Simulation summary

We ran PBE on ordered MgGe0.5Si0.5N2 (space group P21, No. 4) and found that its me* is 0.30 mₑ.

When substitutional F on the Cl site (F_Cl) in monoclinic KO3Cl (1 in 8) is calculated with PBEsol, the calculated maximum gap around the Fermi energy is 1.711 eV and the calculated energy separation between the highest filled and lowest empty states is 1.711 eV. Measurements on undoped KO3Cl (P21/m) find a band gap of 8.0 eV (reflection and photoemission yield spectra).

When a (100)-oriented surface of CuAuSn (space group I4/mmm, No. 139) (8.1 Å film) is calculated with PBEsol, the mean distance to the closest neighbouring atom is 2.626 Å, the slab thickness between the outermost nuclei is 6.029 Å and the minimum interatomic distance is 2.574 Å.

We ran MACE-MPA-0 (machine-learned potential) on orthorhombic PtSi (space group Pnma) and found that its atomic volume is 15.2 Å^3/atom. Measurements on it find a volume of 14.79 Å³/atom (diffraction).

When CoC2N2S2 (space group C2/m, No. 12) is calculated with rev-vdW-DF2, the average layer-to-layer distance is 5.663 Å.

When BaSrBiSb5 (space group P4/mmm) is calculated with MACE-MPA-0 (machine-learned potential), the bulk modulus is 44 GPa.

When ordered PtPdTe3.75S0.25 (space group P3m1, No. 156) is calculated with r2SCAN, the DOS near EF (about ±0.4 eV) is 0.407 states/eV per atom.

When substitutional Si on the P site (Si_P) in InP (space group I-4m2, No. 119) (under -1.5% of biaxial strain in the (001) plane, 1 in 16) is calculated with PBE+D4 (remark: doubtful: it includes the strain energy of another functional's geometry), the energy of substitution is 1.73 eV.

When the neutral O interstitial (O_i) in ordered AlP0.4As0.6 (space group R3m, No. 160) (40-atom cell) is calculated with HSE06@PBE, the calculated maximum gap around the Fermi energy is 1.941 eV and the calculated energy separation between the highest filled and lowest empty states is 1.941 eV.

We ran r2SCAN on a (11-20)-oriented surface of PbSb2O6 (space group P-31m, No. 162) (8.1 Å film) and found that its electron affinity χ is 4.87 eV.

When Y2InAlO6 (space group R3) is calculated with MACE-MPA-0 (machine-learned potential), the formation energy per atom is -2.98 eV per atom.

We ran rev-vdW-DF2 on the (010) surface of PdSeS (space group Pca21) (5.9 Å film) and found that its ionisation energy is 5.39 eV.

When Pb3Sn2Se5 (space group C2/m, No. 12) is calculated with PBEsol, the formation energy per atom is -0.50 eV per atom.

When the (10-10) surface of Pd5Ni (space group P-3m1) (9.6 Å film) is calculated with WC, the vacuum work function is 4.98 eV.

When the (100) surface of HfTiO4 (space group I-4m2) (5.9 Å film) is calculated with PET-OMAD-S (machine-learned potential), the surface energy per unit area is 0.87 J/m^2.

When a (001)-oriented surface of InI (space group Cmcm, No. 63) (9.3 Å film) is calculated with PBEsol, the surface energy per unit area is 0.19 J/m^2.

When a (110)-oriented surface of rock-salt MgTe (12.5 Å film) is calculated with PBEsol+D3(BJ), the electron affinity χ is 4.21 eV.

When an atomically thin sheet of NiClI (space group R3m, No. 160) (1 layer) is calculated with PBE+D3(BJ), the net magnetic moment μ is 0.67 Bohr magnetons per atom.

When neutral Sb on the Ga site (Sb_Ga) in GaBSb2 (space group P-4m2, No. 115) (64-atom cell, from the pure elements) is calculated with PBE, the E_f is 1.89 eV.

When a (11-20)-oriented surface of ordered CaSe0.5Te0.5 (space group R-3m, No. 166) (6.5 Å film) is calculated with LDA, the ionisation energy is 3.83 eV.

We ran optB88-vdW on a (11-20)-oriented surface of ordered Ba0.5Ca0.5F2 (space group R-3m, No. 166) (8.3 Å film) (remark: doubtful: it includes the strain energy of another functional's geometry) and found that its surface energy per unit area is 0.54 J/m^2.

When a (010)-oriented surface of SnGe2STe2 (space group Cm, No. 8) (6.3 Å film) is calculated with WC (remark: doubtful: it includes the strain energy of another functional's geometry), the surface energy per unit area is 0.47 J/m^2.

We ran r2SCAN on the (010) surface of Hf2TiC3 (space group Immm) (9.0 Å film) (remark: doubtful: it includes the strain energy of another functional's geometry) and found that its surface energy per unit area is 1.81 J/m^2.

We ran PBEsol on substitutional Zn on the Al site (Zn_Al) in Mo4Al2CN (space group P-3m1, No. 164) (25% Zn) and found that its DOS near EF (about ±0.4 eV) is 0.703 states/eV per atom.

We ran RPBE on a (10-10)-oriented surface of CsCdBr3 (space group P63/mmc, No. 194) (6.6 Å film) and found that its ionisation energy is 5.68 eV.

When Ag3AsO4 (space group P-43n, No. 218) is calculated with PBE, the unit cell dimension a is 6.231 Å. Experimentally, it has a = 6.132 Å (H2_1, 90 K, diffraction).

We ran PBEsol on a (11-20)-oriented surface of wurtzite CdTe (space group P63mc, No. 186) (11.7 Å film) and found that its electron affinity χ is 4.06 eV. Experimentally, CdTe (zinc blende, F-43m) has an electron affinity of 4.28 eV (300 K).

When hexagonal GaTe is calculated with PBE+D3(BJ), the unit cell dimension a is 4.073 Å, the lattice parameter c is 16.65 Å, the ρ_calc is 5.478 g cm⁻³, the mean distance to the closest neighbouring atom is 2.563 Å and the average layer-to-layer distance is 8.327 Å. As measured, GaTe (P63/mmc) has a = 4.06, c = 16.96 Å (GaS type). As measured, GaTe (monoclinic, C2/m) has a density of 5.44 g/cm³.

When a neutral vacant Ti site (Va_Ti) (site 1 of 3) in ordered Hf0.25Ti0.75O2 (space group P2, No. 3) (24-atom cell, from the pure elements) is calculated with PBEsol, the E_f is 15.94 eV.

When ordered Sn0.5Si0.25Ge0.25O2 (space group Pmmm, No. 47) is calculated with PBEsol, the ρ_calc is 6.136 g cm⁻³, the mean distance to the closest neighbouring atom is 1.906 Å, the unit cell dimension a is 3.009 Å, the b lattice parameter is 6.415 Å, the lattice parameter c is 6.536 Å and the average distance from Ge to its 6 nearest neighbors is 1.961 Å.

When a (111)-oriented surface of fcc Au (21.2 Å film) is calculated with r2SCAN+D3(BJ), the vacuum work function is 5.18 eV. In the lab, it shows a work function of 5.3 eV (single crystal, (111) face).

We ran r2SCAN on CaPd2Ge2 (space group I4/mmm) and found that its DOS near EF (about ±0.4 eV) is 0.493 states/eV per atom.